Simulation summary

r2SCAN+rVV10 run on ClO2U (C2/m) finished: shear modulus = 34 GPa, Young's modulus = 85 GPa
r2SCAN run on LuPdAl intermetallic (P-62m) finished: formation energy = -0.9 eV/atom
r2SCAN run on CrB-type GaLa (Cmcm) finished: density = 6.18 g/cm³, energy above competing phases = -14 meV/atom, cohesive energy = 4.08 eV/atom, states at Fermi level = 0.65 per eV per atom
r2SCAN+U run on silver nickel iron fluoride AgNiFeF6 (P42/mmc) finished: computed band gap = 2.6 eV
r2SCAN+rVV10 run on O9S2Sb2 (C2) finished: computed band gap = 3.7 eV
r2SCAN run on La13Ni2Al4 (Immm) finished: magnetic moment = 0.0 μB/atom
PBE run on lithium manganese oxide LiMnO4 (Cmcm) finished: volume = 13 Å³/atom [expt.: volume 12.27 Å³/atom (diffraction)]
r2SCAN+rVV10 run on α-O4Sr2V (I4/mmm) (remark: the magnetic order is undecided) finished: largest atomic moment = 0.79 μB, magnetisation = 0.13 T, size of the spin polarisation at Fermi level = 98 %, lead of parallel spins over the best other order = 0.0 meV per magnetic atom